First-principles data

magnesium silicide (P4/nmm, #129), neutral O_{i} defect, 24-atom simulation cell | mBEEF | density of states within about 0.4 eV of the Fermi energy: 0.189 states/eV per atom
TaPd3 (P2_1/m, #11) | PET-MAD-S 1.6 (machine-learned potential) | formation enthalpy: -0.48 eV per atom; vs measured: TaPd3 (I4/mmm): formation enthalpy = -144.4 kJ/mol, or -0.3742 eV/atom (direct synthesis calorimetry at 1473 K)
CdZn6S7 (R3m, #160), Hg_{Zn} defect (site 2 of 6), 1/18 substitution | PBEsol | energy of substitution: 1.34 eV
Sc4AgGa2Al (R-3m, #166), neutral V_{Ag} defect, 32 atoms per supercell, pure elements as reference | r²SCAN | formation energy: 0.92 eV
Zr6PdTe2 (P-62m), (10-10) surface, 20.0 Å film | r²SCAN | WF: 3.69 eV
Ga5N2As3 (C2, #5), neutral O_{i} defect, 30 atoms per supercell, pure elements as reference | HSE06 (remark: doubtful: it includes the strain energy of another functional's geometry) | formation energy: -0.94 eV
half-Heusler ScNiSb, (110)-oriented surface, film thickness 12.8 Å | PET-OMat-S (machine-learned potential) | surface energy γ: 1.33 J m⁻²
Co3Cu4 (R3, #146) | PBEsol+DMFT | long-time d-shell moment in the paramagnet (maximum over sites): 0.983 Bohr magnetons | maximum equal-time d-shell moment: 1.625 Bohr magnetons | quasiparticle mass enhancement: 2.637
MgOsO4 (Cmmm, #65), (010)-oriented surface, film thickness 16.2 Å | MS-B86bl | WF: 5.73 eV
In3AlPAs3 (Pm, #6), neutral Al_{i} defect, 32 atoms per supercell, pure elements as reference | r²SCAN | formation energy: 3.35 eV
Pd3Se4 (P-1), Te substituting for Se (5-fold site), 1 in 20 | HSE06 (remark: doubtful: it includes the strain energy of another functional's geometry) | energy of substitution: -0.10 eV
Fe2CoNi3 (P-3m1, #164), (11-20)-oriented surface, film thickness 3.7 Å | PBEsol | magnetic moment per atom: 1.61 μB per atom
CuNiO2 (P6_3/mmc, #194), Mn_{Ni} defect, 1/8 substitution | PBEsol+DMFT | long-time d-shell moment in the paramagnet (maximum over sites): 2.949 Bohr magnetons | maximum equal-time d-shell moment: 3.116 Bohr magnetons
Ba2Pt3PdGa4 (C222, #21), neutral Pd_{Ga} defect (site 1 of 3), 30-atom simulation cell | r²SCAN | density of states within about 0.4 eV of the Fermi energy: 0.478 states/eV per atom
CsScS2 (R3m, #160), neutral V_{S} defect (site 2 of 2), 28 atoms per supercell, pure elements as reference | PBEsol | formation energy: 4.14 eV
Sr4GeTeI2 (P2/m), P substituting for Ge, 1 in 4 | r2SCAN+rVV10 | energy of substitution: -1.52 eV